Simulation summary

1. CrCl₂(100) surface (Pnnm), Cl-terminated, with Cr beneath, from the bulk band edges: HSE06 CBM depth below vacuum 3.7 eV
2. Ag₂InGaTe₄(001) surface (I4̄2m), terminated by half a layer of Ag, with 2 Te beneath: r2SCAN+rVV10 outward relaxation of surface Ag atoms relative to the slab center -1.31 angstrom
3. beta-Ga₂O₃ (C2/m): r2SCAN volume per atom 10 A^3/atom [expt.: volume 10.44 Å³/atom (273 K, diffraction)]
4. La₂Mn₂O₃Se₂(101) surface (I4/mmm), MnO-terminated, with La beneath, from the bulk band edges: HSE06 valence band maximum below the vacuum level 3.8 eV